Simulation summary

DFT-PBEsol gives mercury thallium chloride (HgTl2Cl2) (#139) (remark: without LO-TO splitting) a highest phonon wavenumber at q = 0 (without LO–TO splitting) of 147 1/cm.
GW (G0W0 from PBEsol) predicts that 1T-TiTe2 (+1% uniaxial strain along [1-100]) has a calculated band-gap energy of 0.0 eV. In the lab, unstrained TiTe2 (P-3m1) shows a band gap of 0 eV (metallic, no gap).